Calculated properties

crystal	space group	system	lab value	theory	result
cubic GaSb	-	Ge on the Ga site, on 1 of 16 sublattice sites	-	PET-OMat-S (machine-learned potential)	substitution energy 0.74 eV
In5Al2P6As	Imm2	Sn substituting for In (site 3 of 5), 20% Sn	-	DFT (PBE)	a-axis length 4.170 angstrom; b 4.193 angstrom; c lattice constant 40.95 angstrom; average distance from the dopant site to its 4 nearest neighbors 2.593 angstrom; volume change per atom 1.782 %
zinc-blende CdO	-	Ga on the Cd site, on 1 of 16 sublattice sites	-	DFT (PBE)	a-axis length 5.118 angstrom; average distance from the dopant site to its 4 nearest neighbors 1.909 angstrom; volume change per atom -2.085 %
zinc-blende HgSe	F-43m	-	volume = 27.98 Å³/atom (diffraction)	DFT (LDA)	V/N 28.1 Å3/atom
CrAlO2Cl2	Pmm2	-	-	DFT (PBE)	maximum spin magnetic moment on a single atom 3.064 Bohr magnetons
orthorhombic Zn₂Cd₂Se₃Te	Pmm2, No. 25	-	-	DFT (PBE)	a-axis length 4.266 angstrom; b 8.583 angstrom; c lattice constant 6.110 angstrom
rhombohedral AlZn (112̄0) surface	R3̄m, No. 166	7.2 Å thick layer	-	WC	E_vac − EF 3.67 eV
orthorhombic TiHfCSi (0 1 0) surface	Pmc2₁, No. 26	4.8 Å thick layer	-	PET-MAD-S 1.6 (machine-learned potential)	surface formation energy 2.13 J m-2